Computed values

compound; symmetry; system; theory; volume [Å³ per atom]; measured
wurtzite InSb; P6_3mc; -; PET-OMAD-S (machine-learned potential); 35; InSb (F-43m): volume = 33.85 Å³/atom (diffraction)
rhombohedral In3GaO6; R3; -2.4% biaxial strain in the (0001) plane; DFT (PBEsol); 12; -
monoclinic TiTa2NbN4; P2/m; at 1.5 GPa; PET-OMAD-S (machine-learned potential); 10; -
monoclinic YInGa2O6; Cm; -2.4% uniaxial strain along [100]; DFT (PBE); 13; -
cubic SiGe3C4; P-43m; -1% uniaxial strain along [001]; r2SCAN+D3(BJ); 11; -
rhombohedral HgZnSeTe; R3m; -1.2% biaxial strain in the (0001) plane; DFT (PBE); 29; -
tetragonal HfTiS4; P-4m2; -; DFT (PBE); 20; -
Pb4MnS2Te3; C2/m; -; CHGNet 0.3.0 (machine-learned potential); 31; -
ZrSnS4; P-3m1; -; rev-vdW-DF2; 23; -
tetragonal Ni6SiTe2; I4mm; -; PET-OMat-S (machine-learned potential); 14; -
rhombohedral MgZnO2; R-3m; -1% biaxial strain in the (0001) plane; rigid-ion Morse (force field); 9; -
In3PAsSb; Cm; -; MACE-MPA-0 (machine-learned potential); 31; -
TiN; -; at 12 GPa; DFT-LDA; 9; TiN (Fm-3m) at ambient pressure: volume = 9.49 Å³/atom (diffraction)
trigonal Ga2AlPAs2; P3m1; -; r2SCAN meta-GGA; 22; -
rhombohedral LaYAl2O6; R32; -2.4% biaxial strain in the (0001) plane; DFT (PBE); 10; -
orthorhombic CuAgCr2Ti2S8; Imm2; +2% uniaxial strain along [100]; CHGNet 0.3.0 (machine-learned potential); 19; -